tetragonal RuCo2AlC (P4/mmm) | DFT-r2SCAN (remark: doubtful) | atomic volume 11 Å³ per atom
tetragonal Ni5PbAs (P4/mmm) | PET-OMat-S (machine-learned potential) | atomic volume 14 Å³ per atom
trigonal PbLa2Se3 (P-3m1) | vdW-DF3-opt2 | atomic volume 29 Å³ per atom
4H-silver (P6_3/mmc), -3% [0001] uniaxial strain | revTPSS | atomic volume 17 Å³ per atom; vs experiment: unstrained Ag (P63/mmc): volume 18.04 Å³/atom (diffraction)
W2Mo2Se3Te5 (Cm), at 2 GPa | rev-vdW-DF2 | atomic volume 23 Å³ per atom
orthorhombic ordered Mg0.25Cd0.75O (Pmmm), (001)-plane biaxial strain: +1.5% | DFT-HSE06 | atomic volume 13 Å³ per atom
VWMnGe (F-43m) | SCAN (remark: not the ground state; doubtful) | atomic volume 13 Å³ per atom
orthorhombic ordered PbZnS1.5Te0.5 (Amm2), under an applied pressure of 3 GPa | DFT-r2SCAN | atomic volume 26 Å³ per atom
orthorhombic tellurium dioxide (Ima2) | SG4 | atomic volume 16 Å³ per atom; vs experiment: TeO2 (P41212): volume 14.70 Å³/atom (diffraction)
trigonal Mg2TaSe3 (P-3m1) | SevenNet-0 (machine-learned potential) | atomic volume 19 Å³ per atom
trigonal Pb4CGe3 (P3m1) | DFT-r2SCAN | atomic volume 28 Å³ per atom
orthorhombic Nb6Cr2Sn (Imm2), (001)-plane biaxial strain: -3% | PET-MAD-S 1.6 (machine-learned potential) | atomic volume 16 Å³ per atom
tetragonal ordered YHf0.5Zr0.5Rh6 (I4/mmm) | DFT-PBEsol | atomic volume 15 Å³ per atom
NpNi2Ge2 (P4/mmm), +1.5% uniaxial strain along [001] | DFT-PBEsol | atomic volume 15 Å³ per atom
rhombohedral Al2W3 (R-3m) | PET-OMAD-S (machine-learned potential) | atomic volume 15 Å³ per atom
rhombohedral CsLaSTe (R3m) | SevenNet-0 (machine-learned potential) | atomic volume 39 Å³ per atom
cubic Ir7Hg (Fm-3m), (111)-plane biaxial strain: -1.5% | DFT-r2SCAN | atomic volume 15 Å³ per atom
orthorhombic Cu3AgTiTe4 (I222) | DFT-PBEsol | atomic volume 24 Å³ per atom
tetragonal Fe2Pt5Zn (I4/mmm), ferromagnetic | DFT-r2SCAN | atomic volume 14 Å³ per atom
tetragonal MnCo3Pt2Ni2 (P-4m2), under an applied pressure of 16 GPa | DFT-HSE06 | atomic volume 12 Å³ per atom
NpCo2 (Fd-3m) | DFT-PBEsol (remark: doubtful: the run may have ended in a false, metastable or unconverged electronic or spin state) | atomic volume 13 Å³ per atom; vs experiment: volume 14.56 Å³/atom (diffraction)
triclinic Cu3AgGe2S4Se2 (P1) | DFT-PBEsol | atomic volume 20 Å³ per atom
BaIrPtO6 (P312), -0.5% biaxial strain in the (0001) plane | DFT-PBEsol (remark: doubtful) | atomic volume 15 Å³ per atom
tetragonal CHN (I4mm), under an applied pressure of 4 GPa | HSE06+D3 | atomic volume 10 Å³ per atom
α-oxygen (C2/m), initial structure: C2/c | HSE06+D3(BJ) | atomic volume 19 Å³ per atom
orthorhombic AuCuZn2 (Pmmn), (001)-plane biaxial strain: -1.6% | vdW-DF3-opt1 | atomic volume 14 Å³ per atom; vs experiment: unstrained AuCuZn2 (Fm-3m): volume 14.38 Å³/atom (diffraction)
tetragonal Sn8GePb7 (P-4) | PET-OMat-S (machine-learned potential) | atomic volume 39 Å³ per atom
monoclinic ordered ZrIrAl1.5Ga0.5 (Cm), (010)-plane biaxial strain: +2% | PET-OMat-S (machine-learned potential) | atomic volume 17 Å³ per atom
CoB (I41/amd), -0.5% biaxial strain in the (001) plane | MACE-MPA-0 (machine-learned potential) | atomic volume 8 Å³ per atom; vs experiment: unstrained CoB (Pnma): volume 7.86 Å³/atom (diffraction)
VMnCo4Ga2 (R-3m) | PET-OMat-S (machine-learned potential) | atomic volume 12 Å³ per atom
tetragonal CoLa2C2 (I4/mmm) | DFT-PBEsol | atomic volume 18 Å³ per atom
orthorhombic MnFePtNi (Pmmm) | PET-OMat-S (machine-learned potential) | atomic volume 13 Å³ per atom